Formula	Space group	System	experiment	Theory	Remark	Result
MgHg2Zn2Te5	I-4m2	-	-	HSE06	-	cell length a 4.498 Å; c-axis length 32.05 Å; density 6.117 g/cm^3; average nearest-neighbor distance 2.738 Å
NiAs-type MgSe	-	-	MgSe (cubic): density = 4.2 g/cm³	r²SCAN	-	cell length a 3.846 Å; c-axis length 6.416 Å; density 4.173 g/cm^3; average nearest-neighbor distance 2.739 Å
monoclinic Pd₃Ti₂	C2/m, #12	-	-	r²SCAN	-	cell length a 8.767 Å; lattice constant b 3.770 Å; c-axis length 6.232 Å; density 9.044 g/cm^3; average nearest-neighbor distance 2.663 Å; interaxial angle β in the conventional cell 132.3 deg
orthorhombic SiH₃I	Pmn2₁, #31	pressurized to 3 GPa	-	HSE06+D3	-	cell length a 6.564 Å; lattice constant b 5.770 Å; c-axis length 4.149 Å; density 3.340 g/cm^3; average nearest-neighbor distance 1.664 Å; shortest H–X distance (X in the first shell) 1.472 Å
CdIn2SiAs4	I-42m	-	-	r²SCAN	-	cell length a 6.013 Å; c-axis length 11.58 Å; density 5.312 g/cm^3; average nearest-neighbor distance 2.472 Å
rhombohedral GaInO₃	R3c, #161	-0.75% biaxial strain parallel to (0001)	-	r²SCAN	-	cell length a 5.213 Å; c-axis length 13.89 Å; density 7.087 g/cm^3; average nearest-neighbor distance 1.967 Å; shortest O–X distance (X in the first shell) 1.932 Å; longest center-to-vertex distance in the O coordination polyhedron 2.242 Å
orthorhombic ZnBeMgTe₃	Imm2, #44	-	-	HSE06	-	cell length a 4.261 Å; lattice constant b 4.252 Å; c-axis length 18.63 Å; density 4.738 g/cm^3; average nearest-neighbor distance 2.594 Å; average distance d_avg from Be to the 4 nearest atoms 2.505 Å
orthorhombic Ga₄InAs₅	Imm2, #44	-	-	r²SCAN	-	cell length a 4.063 Å; lattice constant b 20.36 Å; c-axis length 5.758 Å; density 5.357 g/cm^3; average nearest-neighbor distance 2.469 Å; average distance d_avg from Ga to the 4 nearest atoms 2.464 Å
orthorhombic Pt₂B	Pnnm, #58	-	-	PBEsol	-	cell length a 4.242 Å; lattice constant b 5.581 Å; c-axis length 3.262 Å; density 17.25 g/cm^3; average nearest-neighbor distance 2.148 Å
ilmenite-type MnNaCl₃	-	-	a = 6.591, c = 18.627 Å (ilmenite type, single crystal, single-crystal X-ray diffraction), density = 2.62 g/cm³ (ilmenite type, 293 K, immersion in toluene)	HSE06	-	cell length a 6.628 Å; c-axis length 18.74 Å; density 2.575 g/cm^3; average nearest-neighbor distance 2.575 Å; shortest Cl–X distance (X in the first shell) 2.530 Å; longest center-to-vertex distance in the Cl coordination polyhedron 2.915 Å
orthorhombic Sc₄AsSb₃	Cmmm, #65	-	-	r²SCAN	-	cell length a 8.198 Å; lattice constant b 11.57 Å; c-axis length 4.078 Å; density 5.325 g/cm^3; average nearest-neighbor distance 2.849 Å
cubic AgBC₄N₄	P4̄3m, #215	uniaxial [111] strain of +0.75%	unstrained AgBC4N4 (P-43m): a = 5.732 Å (single crystal, single-crystal X-ray diffraction); unstrained AgBC4N4 (cubic, P-43m): density = 1.964 g/cm³ (X-ray density)	r²SCAN	-	cell length a 5.745 Å; density 1.951 g/cm^3; average nearest-neighbor distance 1.302 Å; shortest N–X distance (X in the first shell) 1.151 Å; longest center-to-vertex distance in the N coordination polyhedron 1.151 Å; mean transverse normal strain -0.331 %
tetragonal CuZr₄In	P4/mmm, #123	-	-	r²SCAN	-	cell length a 3.182 Å; c-axis length 12.47 Å; density 7.145 g/cm^3; average nearest-neighbor distance 3.009 Å; average distance d_avg from In to the 12 nearest atoms 3.187 Å
monoclinic GaIn₆As₃Sb₄	Cm, #8	pressurized to 4 GPa	-	r²SCAN	-	cell length a 18.93 Å; lattice constant b 4.361 Å; c-axis length 10.64 Å; density 5.984 g/cm^3; average nearest-neighbor distance 2.613 Å; shortest As–X distance (X in the first shell) 2.430 Å
tetragonal In₄NPAs₂	P4̄2m, #111	-	-	r²SCAN	-	cell length a 5.769 Å; c-axis length 5.786 Å; density 5.641 g/cm^3; average nearest-neighbor distance 2.382 Å
trigonal La₂CN₂O₂	P3̄m1, #164	-	-	PBEsol	-	cell length a 3.968 Å; c-axis length 8.322 Å; density 5.120 g/cm^3; average nearest-neighbor distance 1.888 Å
CsScS2	R-3m	-	-	r²SCAN	-	cell length a 3.879 Å; c-axis length 23.89 Å; density 3.873 g/cm^3; average nearest-neighbor distance 2.831 Å
cubic AuCs₂Cl	Fm3̄m, #225	-	-	HSE06	-	cell length a 8.591 Å; density 5.219 g/cm^3; average nearest-neighbor distance 3.720 Å
cubic Fe₅Nb	F4̄3m, #216	pressurized to 6 GPa	-	r²SCAN	-	cell length a 6.691 Å; density 8.252 g/cm^3; average nearest-neighbor distance 2.497 Å; avg. 1NN shell distance (Fe site) 2.541 Å
rhombohedral Zn₅S₂SeTe₂	R3m, #160	uniaxial [11̄00] strain of +0.5%	-	HSE06	-	cell length a 4.097 Å; c-axis length 50.01 Å; density 4.986 g/cm^3; average nearest-neighbor distance 2.455 Å; shortest Te–X distance (X in the first shell) 2.582 Å; longest center-to-vertex distance in the Te coordination polyhedron 2.658 Å
tetragonal CoMo	P4/mmm, #123	-1% biaxial strain parallel to (001)	-	r²SCAN	-	cell length a 2.599 Å; c-axis length 3.707 Å; density 10.27 g/cm^3; average nearest-neighbor distance 2.599 Å; shortest Mo–X distance (X in the first shell) 2.599 Å; longest center-to-vertex distance in the Mo coordination polyhedron 2.610 Å
Ca2Ta2O7	C2/m	-	-	r²SCAN	-	cell length a 6.708 Å; lattice constant b 9.699 Å; c-axis length 5.514 Å; density 5.220 g/cm^3; average nearest-neighbor distance 1.941 Å; interaxial angle β in the conventional cell 100.7 deg
tetragonal Cu₂Ta₃	I4/mmm, #139	pressurized to 4 GPa	-	r²SCAN	-	cell length a 3.238 Å; c-axis length 14.55 Å; density 14.58 g/cm^3; average nearest-neighbor distance 2.656 Å; avg. 1NN shell distance (Ta site) 2.910 Å
Ni4ZnSb	C2/m	-	-	r²SCAN	-	cell length a 4.408 Å; lattice constant b 7.855 Å; c-axis length 4.401 Å; density 9.436 g/cm^3; average nearest-neighbor distance 2.549 Å; interaxial angle β in the conventional cell 103.0 deg
Ga4AlAs2Sb3	Cm	-	-	r²SCAN	-	cell length a 13.94 Å; lattice constant b 4.214 Å; c-axis length 10.31 Å; density 5.173 g/cm^3; average nearest-neighbor distance 2.537 Å; interaxial angle β in the conventional cell 119.6 deg
triclinic TlTeS	P1, #1	+1.5% biaxial strain parallel to (001)	-	r²SCAN	-	cell length a 4.662 Å; lattice constant b 6.975 Å; c-axis length 6.939 Å; density 6.220 g/cm^3; average nearest-neighbor distance 2.675 Å; shortest Te–X distance (X in the first shell) 2.385 Å
orthorhombic CuSiO₃	Pmma, #51	+0.5% biaxial strain parallel to (001)	CuSiO3 (orthorhombic, CuGeO3 type, Pmma): a = 8.774, b = 2.833, c = 4.636 Å (powder, standard setting, X-ray diffraction, on the paper's own axes)	r²SCAN+D3(BJ)	not the ground state	cell length a 8.642 Å; lattice constant b 2.843 Å; c-axis length 4.591 Å; density 4.111 g/cm^3; average nearest-neighbor distance 1.684 Å; shortest O–X distance (X in the first shell) 1.615 Å
Mg2Al2S2Se3	P-3m1	-1.5% uniaxial strain along [1-100]	-	HSE06+D3	-	cell length a 3.765 Å; c-axis length 15.82 Å; density 3.417 g/cm^3; average nearest-neighbor distance 2.362 Å; shortest Al–X distance (X in the first shell) 2.157 Å; longest center-to-vertex distance in the Al coordination polyhedron 2.157 Å
tetragonal Na₂KAsO₄	I4̄2m, #121	-	-	r²SCAN	-	cell length a 5.728 Å; c-axis length 7.251 Å; density 3.126 g/cm^3; average nearest-neighbor distance 1.988 Å
rhombohedral Pb₃Mg₂S₃Se₂	R3̄m, #166	-	-	r²SCAN	-	cell length a 4.054 Å; c-axis length 50.85 Å; density 6.363 g/cm^3; average nearest-neighbor distance 2.823 Å
tetragonal AlRu₃Ti₂	P4/mmm, #123	+1.2% biaxial strain parallel to (001)	-	r²SCAN	-	cell length a 3.084 Å; c-axis length 8.999 Å; density 8.264 g/cm^3; average nearest-neighbor distance 2.636 Å; shortest Al–X distance (X in the first shell) 2.639 Å; longest center-to-vertex distance in the Al coordination polyhedron 2.639 Å
monoclinic Sn₂HfS₄Se₂	Cm, #8	-1.2% biaxial strain parallel to (001)	-	r²SCAN+D3(BJ)	-	cell length a 19.10 Å; lattice constant b 3.654 Å; c-axis length 6.115 Å; density 5.463 g/cm^3; average nearest-neighbor distance 2.562 Å; shortest S–X distance (X in the first shell) 2.512 Å